DFT results

Measurements on ZrSiO4 (zircon, I41/amd) find a shear modulus of 109 GPa (single crystal, 298 K, isotropic average, nonmetamict) and a Young's modulus of 207 GPa (ceramic, sintered, 5-15% porosity). When zirconium silicate (space group F-43m) is calculated with PET-OMat-S (machine-learned potential), the shear modulus (VRH average) is 20.11 GPa, the Hill-averaged Young's modulus is 56.65 GPa, the elastic stiffness constant C11 is 120.8 GPa, the elastic stiffness constant C12 is 94.29 GPa and the elastic stiffness constant C44 is 26.61 GPa.
We ran rigid-ion Morse (force field) on ilmenite magnesium metastannate and found that its shear modulus (VRH average) is 68.88 GPa, its Hill-averaged Young's modulus is 179.2 GPa, its elastic stiffness constant C11 is 286.4 GPa, its elastic stiffness constant C12 is 115.7 GPa, its elastic stiffness constant C13 is 84.26 GPa and its elastic stiffness constant C33 is 225.7 GPa.
When ordered InSb0.75P0.25 (space group P-43m) is calculated with DFT-LDA, the shear modulus (VRH average) is 23.51 GPa, the Hill-averaged Young's modulus is 61.16 GPa, the elastic stiffness constant C11 is 72.44 GPa, the elastic stiffness constant C12 is 40.52 GPa, the elastic stiffness constant C44 is 30.48 GPa and the Poisson's ratio (Voigt–Reuss–Hill average) is 0.301.
When Sn4SSeTe2 (space group C2/m) is calculated with PET-OMAD-S (machine-learned potential), the shear modulus (VRH average) is 21.86 GPa, the Hill-averaged Young's modulus is 57.03 GPa, the Poisson's ratio (Voigt–Reuss–Hill average) is 0.304, the polycrystalline longitudinal sound velocity is 3.520 km/s, the transverse wave speed c_T in a polycrystalline solid is 1.867 km/s and the Θ_D (elastic) is 205.0 K.
In the lab, GaSb (F-43m) shows a shear modulus of 35.4 GPa (zincblende, isotropic polycrystal average), a Young's modulus of 76 GPa (sphalerite), a C11 of 88.39 GPa (single crystal, 298 K), a C12 of 40.33 GPa (298 K, ultrasonic wave velocities), a C44 of 43.3 GPa (cubic, 298 K) and a Poisson's ratio of 0.31 (zincblende). When zinc blende gallium antimonide is calculated with PET-OMAD-S (machine-learned potential), the shear modulus (VRH average) is 26.31 GPa, the Hill-averaged Young's modulus is 66.75 GPa, the elastic stiffness constant C11 is 71.02 GPa, the elastic stiffness constant C12 is 36.56 GPa, the elastic stiffness constant C44 is 34.95 GPa and the Poisson's ratio (Voigt–Reuss–Hill average) is 0.268.
We ran PBE+D3(BJ) on In3P2Sb (space group Imm2) (remark: doubtful) and found that its shear modulus (VRH average) is 26.54 GPa, its Hill-averaged Young's modulus is 68.59 GPa, its Poisson's ratio (Voigt–Reuss–Hill average) is 0.292, its empirically predicted hardness H_V is 4.007 GPa, its polycrystalline longitudinal sound velocity is 4.216 km/s and its transverse wave speed c_T in a polycrystalline solid is 2.284 km/s.
When AuCu3OS (space group R3m) (on the lattice of AgCu3OS) is calculated with DFT (PBE), the shear modulus (VRH average) is 12.19 GPa, the Hill-averaged Young's modulus is 34.11 GPa, the elastic stiffness constant C11 is 67.16 GPa, the elastic stiffness constant C12 is 40.36 GPa, the elastic stiffness constant C13 is 65.32 GPa and the elastic stiffness constant C33 is 101.8 GPa.
We ran PET-OMat-S+D3(BJ) (machine-learned potential) on ordered Sb2Se0.5Te2.5 (space group P1) and found that its shear modulus (VRH average) is 18.16 GPa, its Hill-averaged Young's modulus is 46.04 GPa, its Poisson's ratio (Voigt–Reuss–Hill average) is 0.268, its polycrystalline longitudinal sound velocity is 2.971 km/s, its transverse wave speed c_T in a polycrystalline solid is 1.674 km/s and its Θ_D (elastic) is 176.8 K.
Experiment gives TiO2 (phase not stated) a Young's modulus of 283 GPa (298 K, isotropic average from single-crystal elastic constants). Experiment gives TiO2 (rutile, P42/mnm) a shear modulus of 112.04 GPa (single crystal, 298 K, Hill average from single-crystal constants, ultrasonic pulse). We ran DFT-LDA on titanium dioxide (space group Fd-3m) and found that its shear modulus (VRH average) is 17.49 GPa and its Hill-averaged Young's modulus is 49.62 GPa.
In the lab, ZnTe (F-43m) shows a shear modulus of 23.5 GPa, a Young's modulus of 61 GPa (literature aggregate value), a C11 of 71.34 GPa (cubic, single crystal, 298 K), a C12 of 40.7 GPa (cubic), a C44 of 31.2 GPa (300 K) and a Poisson's ratio of 0.3. When ZnTe (space group F-43m) is calculated with PET-OMAD-S (machine-learned potential), the shear modulus (VRH average) is 23.34 GPa, the Hill-averaged Young's modulus is 60.43 GPa, the elastic stiffness constant C11 is 68.78 GPa, the elastic stiffness constant C12 is 39.16 GPa, the elastic stiffness constant C44 is 31.66 GPa and the Poisson's ratio (Voigt–Reuss–Hill average) is 0.295.
Measurements on InAs (F-43m) find a shear modulus of 28 GPa and a Young's modulus of 76 GPa (polycrystal). We ran DFT (PBEsol) on wurtzite InAs (space group P63mc) (remark: doubtful) and found that its shear modulus (VRH average) is 24.01 GPa, its Hill-averaged Young's modulus is 62.95 GPa, its elastic stiffness constant C11 is 89.22 GPa, its elastic stiffness constant C12 is 44.92 GPa, its elastic stiffness constant C13 is 30.62 GPa and its elastic stiffness constant C33 is 108.6 GPa.
Measurements on SiC (P63mc) find a shear modulus of 183 GPa (α (mainly 6H), ceramic, pressureless sintered with B, residual graphite, density 3.163 g/cm3, ultrasonic wave speeds), a Young's modulus of 450 GPa (α (6H)), a C11 of 502 GPa (6H, single crystal), a C12 of 111 GPa (6-layer polytype, single crystal, 300 K) and a C13 of 52 GPa (6H). We ran DFT (PBEsol) on moissanite-6H (silicon carbide) and found that its shear modulus (VRH average) is 186.4 GPa, its Hill-averaged Young's modulus is 436.8 GPa, its elastic stiffness constant C11 is 494.2 GPa, its elastic stiffness constant C12 is 114.6 GPa and its elastic stiffness constant C13 is 57.58 GPa.
When Sr2HfGeO6 (space group Fm-3m) is calculated with DFT (PBE), the shear modulus (VRH average) is 102.3 GPa, the Hill-averaged Young's modulus is 255.6 GPa, the elastic stiffness constant C11 is 312.6 GPa, the elastic stiffness constant C12 is 98.64 GPa and the elastic stiffness constant C44 is 99.32 GPa.
We ran PET-OMAD-S (machine-learned potential) on InGa2SbBi2 (space group P3m1) and found that its shear modulus (VRH average) is 17.81 GPa, its Hill-averaged Young's modulus is 46.57 GPa, its elastic stiffness constant C11 is 68.68 GPa, its elastic stiffness constant C12 is 28.49 GPa, its elastic stiffness constant C13 is 23.60 GPa and its elastic stiffness constant C33 is 74.60 GPa.
When HfVN2 (space group P-6m2) is calculated with PET-OMAD-S (machine-learned potential), the shear modulus (VRH average) is 141.8 GPa, the Hill-averaged Young's modulus is 363.0 GPa, the elastic stiffness constant C11 is 488.5 GPa, the elastic stiffness constant C12 is 171.2 GPa, the elastic stiffness constant C13 is 157.8 GPa and the elastic stiffness constant C33 is 524.4 GPa.
When Ga6AsSb5 (space group Cm) is calculated with PET-MAD-S 1.6 (machine-learned potential), the shear modulus (VRH average) is 31.20 GPa, the Hill-averaged Young's modulus is 77.76 GPa, the Poisson's ratio (Voigt–Reuss–Hill average) is 0.246, the empirically predicted hardness H_V is 4.712 GPa, the polycrystalline longitudinal sound velocity is 4.111 km/s and the transverse wave speed c_T in a polycrystalline solid is 2.386 km/s.
We ran SevenNet-0 (machine-learned potential) on Sc4YN5 (space group Immm) and found that its shear modulus (VRH average) is 103.7 GPa, its Hill-averaged Young's modulus is 264.4 GPa, its Poisson's ratio (Voigt–Reuss–Hill average) is 0.275, its polycrystalline longitudinal sound velocity is 8.512 km/s, its transverse wave speed c_T in a polycrystalline solid is 4.742 km/s and its Θ_D (elastic) is 682.9 K.
When Mn2HgTe3 (space group I-4m2) is calculated with PET-OMat-S (machine-learned potential) (remark: not the ground state), the shear modulus (VRH average) is 12.24 GPa, the Hill-averaged Young's modulus is 32.61 GPa, the elastic stiffness constant C11 is 52.64 GPa, the elastic stiffness constant C12 is 17.79 GPa, the elastic stiffness constant C13 is 27.57 GPa and the elastic stiffness constant C33 is 39.81 GPa.
Experimentally, PbS (Fm-3m) has a shear modulus of 32.6 GPa (galena, isotropic mean value for mineral), a Young's modulus of 70.2 GPa (300 K, from measured sound speeds, ultrasonic pulse-echo), a C11 of 127 GPa (galena, single crystal, 298 K), a C12 of 29.8 GPa (300 K) and a C44 of 24.8 GPa (300 K). When galena (lead sulfide) (space group Fm-3m) is calculated with DFT (PBE), the shear modulus (VRH average) is 30.36 GPa, the Hill-averaged Young's modulus is 76.50 GPa, the elastic stiffness constant C11 is 125.9 GPa, the elastic stiffness constant C12 is 16.77 GPa and the elastic stiffness constant C44 is 20.06 GPa.
Experiment gives ZnSe (F-43m) a shear modulus of 29.1 GPa and a Young's modulus of 75.4 GPa (polycrystal, ultrasonic pulse-echo overlap). When hexagonal zinc selenide is calculated with DFT (PBE), the shear modulus (VRH average) is 26.86 GPa, the Hill-averaged Young's modulus is 69.59 GPa, the elastic stiffness constant C11 is 94.77 GPa, the elastic stiffness constant C12 is 42.21 GPa and the elastic stiffness constant C13 is 31.27 GPa.
When LiMgAlF6 (space group P312) is calculated with PET-MAD-S 1.6 (machine-learned potential), the shear modulus (VRH average) is 59.36 GPa, the Hill-averaged Young's modulus is 146.6 GPa, the elastic stiffness constant C11 is 168.1 GPa, the elastic stiffness constant C12 is 54.35 GPa, the elastic stiffness constant C13 is 57.78 GPa and the elastic stiffness constant C33 is 152.8 GPa.
We ran DFT (PBE) on Sc4AlN5 (space group C2/m) and found that its shear modulus (VRH average) is 148.1 GPa, its Hill-averaged Young's modulus is 357.3 GPa, its Poisson's ratio (Voigt–Reuss–Hill average) is 0.206, its polycrystalline longitudinal sound velocity is 9.755 km/s and its transverse wave speed c_T in a polycrystalline solid is 5.933 km/s.
When HgTe (F-43m) is measured, the shear modulus is 14.7 GPa and the Young's modulus is 39.4 GPa (290 K, Hill average from single-crystal stiffnesses). When wurtzite mercury telluride (space group P63mc) is calculated with PET-OMat-S (machine-learned potential), the shear modulus (VRH average) is 13.23 GPa, the Hill-averaged Young's modulus is 34.84 GPa, the elastic stiffness constant C11 is 50.64 GPa, the elastic stiffness constant C12 is 26.16 GPa, the elastic stiffness constant C13 is 18.07 GPa and the elastic stiffness constant C33 is 59.47 GPa.
When Pt3Cu5 (space group P2/m) is calculated with EAM (force field), the shear modulus (VRH average) is 46.37 GPa, the Hill-averaged Young's modulus is 127.2 GPa, the Poisson's ratio (Voigt–Reuss–Hill average) is 0.372, the polycrystalline longitudinal sound velocity is 3.872 km/s, the transverse wave speed c_T in a polycrystalline solid is 1.747 km/s and the Θ_D (elastic) is 253.9 K.
When ordered Ta0.5Nb0.5P (space group Imm2) (Imm2 chemical order, 17% hetero-pairs) is calculated with PET-OMAD-S (machine-learned potential), the shear modulus (VRH average) is 100.2 GPa, the Hill-averaged Young's modulus is 255.4 GPa, the Poisson's ratio (Voigt–Reuss–Hill average) is 0.275, the polycrystalline longitudinal sound velocity is 5.989 km/s, the transverse wave speed c_T in a polycrystalline solid is 3.339 km/s and the Θ_D (elastic) is 443.8 K.
We ran MACE-MPA-0+D3(BJ) (machine-learned potential) on AlBN2 (space group P3m1) and found that its shear modulus (VRH average) is 132.9 GPa, its Hill-averaged Young's modulus is 334.6 GPa, its elastic stiffness constant C11 is 413.7 GPa, its elastic stiffness constant C12 is 148.7 GPa, its elastic stiffness constant C13 is 89.36 GPa and its elastic stiffness constant C33 is 616.2 GPa.
When B2 LiAg is calculated with SevenNet-0 (machine-learned potential), the shear modulus (VRH average) is 5.33 GPa, the Hill-averaged Young's modulus is 15.31 GPa, the elastic stiffness constant C11 is 41.93 GPa, the elastic stiffness constant C12 is 39.52 GPa, the elastic stiffness constant C44 is 12.56 GPa and the Poisson's ratio (Voigt–Reuss–Hill average) is 0.437.
We ran PET-OMat-S (machine-learned potential) on La2AuAgSb4 (space group P-4m2) and found that its shear modulus (VRH average) is 32.42 GPa, its Hill-averaged Young's modulus is 82.47 GPa, its elastic stiffness constant C11 is 105.1 GPa, its elastic stiffness constant C12 is 44.18 GPa, its elastic stiffness constant C13 is 43.33 GPa and its elastic stiffness constant C33 is 76.74 GPa.
When La2Au2GeSn (space group P3m1) is calculated with PET-MAD-S 1.6 (machine-learned potential), the shear modulus (VRH average) is 30.71 GPa, the Hill-averaged Young's modulus is 79.94 GPa, the elastic stiffness constant C11 is 124.3 GPa, the elastic stiffness constant C12 is 59.53 GPa, the elastic stiffness constant C13 is 48.16 GPa and the elastic stiffness constant C33 is 72.53 GPa.
When cadmium oxide (space group Fm-3m) is calculated with DFT-LDA, the shear modulus (VRH average) is 59.92 GPa, the Hill-averaged Young's modulus is 160.5 GPa, the elastic stiffness constant C11 is 263.8 GPa, the elastic stiffness constant C12 is 117.9 GPa, the elastic stiffness constant C44 is 52.53 GPa and the Poisson's ratio (Voigt–Reuss–Hill average) is 0.339.
When Ga3As2Sb (space group I-4m2) (lattice parameters set to Al3As2Sb values) is calculated with r2SCAN meta-GGA, the shear modulus (VRH average) is 40.75 GPa, the Hill-averaged Young's modulus is 100.2 GPa, the elastic stiffness constant C11 is 122.5 GPa, the elastic stiffness constant C12 is 20.58 GPa and the elastic stiffness constant C13 is 41.93 GPa.
We ran rigid-ion Morse (force field) on ordered Mg0.5Zn0.5O (space group R-3m) and found that its shear modulus (VRH average) is 106.8 GPa, its Hill-averaged Young's modulus is 267.1 GPa and its E_rel vs. Cmmm (form 1) is -122.0 meV per atom.